Calculated properties

compound & space group & system & method & remark & result & measured \\
\hline
monoclinic Co$_{3}$NCl$_{2}$I & Pm & - & r2SCAN+rVV10 & - & largest spin moment on one atom 1.669 μB & - \\
cubic Mg$_{6}$HfO$_{8}$ & Fm$\bar{3}$m & - & AM05 & - & computed band gap 4.13 eV & - \\
rhombohedral AgInTe$_{2}$ & R3m & - & DFT-PBEsol & - & volume 33.1 Å³ per atom & AgInTe2 (I-42d): volume = 33.02 Å³/atom (diffraction) \\
tetragonal Rb$_{2}$CaMgBi$_{2}$ & P$\bar{4}$m2 & - & SOGGA & - & volume 37.8 Å³ per atom & - \\
orthorhombic CdHg$_{3}$Te$_{4}$ & Amm2 & +5.4% shear strain between [001] and [100] & PBEsol+D3 & without LO-TO splitting & highest zone-center phonon 165 cm⁻¹ & - \\
rhombohedral B$_{4}$PAs$_{2}$Sb & R3m & - & MS2 & - & electron effective mass 0.31 electron masses & - \\
orthorhombic Ti$_{5}$Pd & Cmmm & +3% uniaxial strain along [100] & MEAM (force field) & - & uniaxial stress, positive in tension 2.722 GPa & - \\
tetragonal CaPt$_{3}$B & P4mm & - & DFT (r2SCAN) & - & formation energy -0.78 eV per atom & - \\
Cu2ZnSnSe3Te & Cm & +2.4% biaxial strain in the (001) plane & r2SCAN+SOC & - & density of states within about 0.2 eV of the Fermi level 0.046 states/eV per atom & - \\
orthorhombic W$_{2}$Mo & Cmcm & - & hybrid DFT (HSE06) & - & density of states within about 0.2 eV of the Fermi level 0.369 states/eV per atom & - \\
MgZn3O4 & I-42m & +1% uniaxial strain along [100] & AM05 & - & computed smallest direct gap 1.366 eV & Mg0.25Zn0.75O (alloy, wurtzite, P63mc): band gap = 3.8 eV (film, 300 K, optical absorption) \\
Ga2Al4N3As3 & Cm & +1.6% uniaxial strain along [100], other dimensions held & PET-MAD-S 1.6 (machine-learned potential) & doubtful: this method may have relaxed the cell to another structure than the given one; without LO-TO splitting & highest zone-center phonon 705 cm⁻¹ & - \\
orthorhombic CuSi & Immm & at 10 GPa & GAM & doubtful & mean Fermi velocity 8.060 10⁵ m/s & - \\
monoclinic Ag$_{2}$CdSnS$_{4}$ & Pm & +3% uniaxial strain along [100] & DFT (r2SCAN) & - & lattice constant a 6.983 Å; lattice constant b 3.996 Å; lattice constant c 7.167 Å; density 4.775 g/cm³; mean distance to the nearest neighbour 2.451 Å; shortest distance from S to its first shell of neighbours 2.388 Å & unstrained Ag2CdSnS4 (orthorhombic, Cmc21): density = 4.9521 g/cm³ (X-ray density) \\
tetragonal K$_{2}$LiScI$_{2}$Br$_{4}$ & I4/m & - & DFT-PBEsol & - & mean electronic relative permittivity 3.891; long-wavelength refractive index (mean over directions) 1.973; birefringence (extraordinary less ordinary index) 0.053 & - \\
PdIr7Si4 & I-42m & - & mBEEF & - & formation energy -0.50 eV per atom & - \\